Na3YCl6 (R-3): theory against experiment

Lattice constant c. Calculations give 18.47 Å with DFT-PBEsol and 18.75 Å with DFT-r2SCAN. Experiment gives 18.684 Å (diffraction structure refinement).

Lattice constant a. Calculations give 7.013 Å with DFT-PBEsol and 6.966 Å with DFT-r2SCAN. Measurements give 6.973 Å (diffraction structure refinement).